Ba2CrOsO6 (Fm-3m, no. 225) / r²SCAN / bulk modulus 175 GPa
CrRh3O6 (R3, no. 146) / r²SCAN / bulk modulus 247 GPa
MgTiB4 (P6/mmm, no. 191) / r²SCAN / bulk modulus 195 GPa
Sc4In4N (P4/mmm, no. 123) / r²SCAN / bulk modulus 85 GPa
Nb3I8 (P3m1, no. 156) / r2SCAN+D4 / bulk modulus 23 GPa
AlHfNbO6 (P21/c) / r²SCAN / bulk modulus 139 GPa
ZrTi (Pmma, no. 51) / GGA-PBEsol / bulk modulus 106 GPa [measured: ZrTi (alloy, P63/mmc): bulk modulus = 93.4 GPa (298 K, ultrasonic sound velocities)]
Rh2Ir (P6_3/mmc, no. 194) / r²SCAN / bulk modulus 315 GPa
LiSr4CeCd4P7 (R3m, no. 160) / r²SCAN / bulk modulus 58 GPa
LiCm7O12 (R-3, no. 148) / r²SCAN / bulk modulus 143 GPa
Ra7BaPd2Te2 (P-3m1, no. 164) / r2SCAN+rVV10 / bulk modulus 14 GPa
AgZnIn4 (I422, no. 97) / r²SCAN / bulk modulus 55 GPa
PrNdTe2 (R-3m) / r2SCAN+rVV10 / bulk modulus 64 GPa
LaB2C2 (P4/mbm, no. 127) / r²SCAN / bulk modulus 169 GPa
CaMgCd2O4 (Pmn2_1, no. 31) / r²SCAN / bulk modulus 98 GPa
PrNi2B2C (I4/mmm, no. 139) / r²SCAN / bulk modulus 180 GPa
TiVC2 (Fd-3m, no. 227) / r²SCAN / bulk modulus 293 GPa
LaThSe2 (P4/mmm, no. 123) / GGA-PBEsol / bulk modulus 95 GPa
Ag2Mg2Fe(AsO4)3 (C2/c, no. 15) / r2SCAN+U / bulk modulus 117 GPa
RbGdHf2O6 (Cmc2_1, no. 36) / r²SCAN / bulk modulus 152 GPa
LiMgBr3 (R-3) / r2SCAN+rVV10 / bulk modulus 30 GPa
CaY6Bi2MgSe6 (Fm-3m, no. 225) / r2SCAN+rVV10 / bulk modulus 69 GPa
MgPtH (P4/mmm, no. 123) / r²SCAN / bulk modulus 121 GPa
Ni5Be4Si4 (P-43m, no. 215) / r²SCAN / bulk modulus 171 GPa